First-principles data

Crystal, Symmetry, Case, Functional, Result, observed
tetragonal Mg₂HfIn₃, "P4/mmm, tetragonal", (110) face, r²SCAN, vacuum work function 3.97 eV, -
LaMo6S8, R-3, (10-11) surface, r²SCAN, vacuum work function 3.80 eV, -
tetragonal ordered HgSe₀.₅S₀.₅, "P4̄m2, tetragonal", -, r²SCAN, net magnetic moment μ 0.00 μ_B/atom, -
C40 TiSi₂, "P6₂22, hexagonal", -, r²SCAN, heat of formation -0.50 eV/atom, "TiSi2 (Fddd): formation enthalpy -170.9 kJ/mol (powder, high-temperature calorimetry)"
hexagonal Na₆MgO₄, "P6₃mc, hexagonal", -, r2SCAN+rVV10, volume per atom 12.9 Å^3/atom, -
trigonal CaCrTeO₆, "P3̄1c, trigonal", start: r²SCAN, DFT (r2SCAN), band gap of the r2SCAN starting point for G0W0 0.86 eV, -
trigonal Bi₂InO₆, "P321, trigonal", (112̄1) face, r2SCAN+rVV10, specific surface energy 0.97 J m-2, -
tetragonal Sc₂Ir₅BeB₂, "P4/mbm, tetragonal", (111) face, r²SCAN, specific surface energy 2.59 J m-2, -